Calculated properties

| crystal | symmetry | system | theory | remark | result | measured |
|---|---|---|---|---|---|---|
| Mo4SSe7 | Pm | -1.2% uniaxial strain along [100] | GFN1-xTB (tight binding) | doubtful: it relaxed to a cell whose proportions differ from the given one's by over 8% | volume 19.8 Å³/atom | - |
| Al2 P1 Sb1 | R-3m | - | PET-OMat-S (machine-learned potential) | - | formation energy -0.14 eV/atom | - |
| L12 FeNi3 | Pm-3m | - | DFT (PBEsol) | - | density of states at the Fermi level 0.766 states/eV per atom; mean Fermi velocity 2.882 10⁵ m/s; spin polarisation near the Fermi level -58.93 %; largest spin moment on one atom 2.832 μB | ordered moment = 2.97 μB (for Fe, neutron diffraction) |
| Si4GeSn3 | P2 | +0.75% shear strain between [001] and [010] | DFT (PBE) | - | density of states within about 0.2 eV of the Fermi level 0.031 states/eV per atom | - |